Computed values

When hexagonal LuSF (P63mc) is calculated with DFT (PBE), the density is 6.67 g/cm³, the energy above competing phases is 29 meV/atom and the cohesive energy is 5.68 eV/atom. In the lab, LuSF (hexagonal β, P63/mmc) shows a density of 6.73 g/cm³ (X-ray density). When MgZn2N2 (P-3m1) is calculated with r2SCAN meta-GGA, the energy of formation is -0.3 eV per atom. We ran r2SCAN meta-GGA on hexagonal LuGaO3 (P63/mmc) and found that its density is 8.16 g/cm³, its energy above competing phases is 36 meV/atom and its cohesive energy is 6.11 eV/atom. When LuGaO3 (phase not stated) is measured, the density is 8.8 g/cm³. We ran PBEsol+DMFT at 600 K on cubic MnVO3 (Im-3) (double counting: following, kelvin: 600) and found that its mean lasting moment of the Mn atoms by DMFT is 4.2 μB. When rhombohedral SrNiF6 (R-3m) is calculated with r2SCAN meta-GGA, the bulk modulus is 67 GPa. When orthorhombic BaZnOS (Cmcm) (start: r²SCAN) is calculated with GW (G₀W₀@r2SCAN), the calculated band gap is 3.9 eV. When BaZnOS (Cmcm) is measured, the band gap is 3.9 eV (powder, diffuse reflectance). When Heusler Mn2VAl (Fm-3m) is calculated with DFT (PBEsol), the largest atomic moment is 1.29 μB, the magnetisation is 0.49 T and the size of the spin polarisation at Fermi level is 92 %. Experimentally, Mn2VAl (Fm-3m) has an ordered moment of 1.5 μB (for Mn, give or take 0.3, by neutron diffraction) and a saturation moment per atom of 0.485 μB (full Heusler, 5 K, magnetisation). When rhombohedral CaLaCoAlO6 (R3) is calculated with r2SCAN+U, the energy of formation is -2.8 eV per atom. When arsenopyrite-type RhP2 is calculated with r2SCAN meta-GGA, the density is 6.04 g/cm³, the energy above competing phases is -38 meV/atom and the cohesive energy is 4.81 eV/atom. Measurements on it find a density of 6.053 g/cm³ (arsenopyrite, 298 K). We ran r2SCAN+U on triclinic K5Mo11O31 (P1) (remark: the magnetic order is undecided) and found that its net moment is 0.1 μB per atom. We ran r2SCAN meta-GGA on orthorhombic BaSiO3 (Pnma) and found that its net moment is 0.0 μB per atom. We ran DFT (PBE) on hexagonal Ta5Si3B (P63/mcm) and found that its energy of formation is -0.6 eV per atom.